Task: estimate the PET-OMat-S (machine-learned potential) result for monoclinic scandium indium nitride (Sc5InN6) (C2/m, monoclinic) (under biaxial strain of +0.5% in the (100) plane).
Answer: atomic volume 12 A^3/atom

Task: estimate the EAM (force field) result for cubic Na (Im-3m, cubic) (at 4 GPa).
Answer: atomic volume 30 A^3/atom
Experimentally, Na (Im-3m) at ambient pressure has a volume of 39.49 Å³/atom (293 K, diffraction).

Q: What does rVV10 give for monoclinic Sb3B4N7 (Cm, monoclinic) (at 2 GPa)?
A: The atomic volume is 12 A^3/atom.

Task: estimate the MACE-MPA-0 (machine-learned potential) result for tetragonal Ga2S2Te (I4_1md, tetragonal).
Answer: atomic volume 27 A^3/atom

Task: estimate the PW91 result for trigonal indium aluminum nitride (InAlN2) (P3m1, trigonal).
Answer: atomic volume 13 A^3/atom

Task: estimate the DFT (LDA) result for HfZrCN (R3m).
Answer: atomic volume 12 A^3/atom

Q: What does DFT (LDA) give for D03 Cu3Al (Fm-3m)?
A: The atomic volume is 12 A^3/atom.

Q: What does DFT-PBE give for monoclinic silver hafnium tungsten oxide (Ag2HfWO6) (C2, monoclinic)?
A: The atomic volume is 17 A^3/atom.

Task: estimate the DFT-PBEsol result for monoclinic scandium gallium aluminum nitride (ScGaAl2N4) (Cm, monoclinic) (uniaxially strained by -4.5% along [010]).
Answer: atomic volume 11 A^3/atom

Task: estimate the DFT-PBE result for monoclinic magnesium zinc oxide (MgZnO2) (Pm, monoclinic) (under biaxial strain of -0.5% in the (001) plane).
Answer: atomic volume 10 A^3/atom

Q: What does PET-OMAD-S+D3(BJ) (machine-learned potential) give for InAlPAs (R3m) (-1% biaxial strain in the (0001) plane)?
A: The atomic volume is 23 A^3/atom.

Task: estimate the PET-OMAD-S (machine-learned potential) result for trigonal titanium tungsten carbide (TiWC) (P3m1, trigonal).
Answer: atomic volume 12 A^3/atom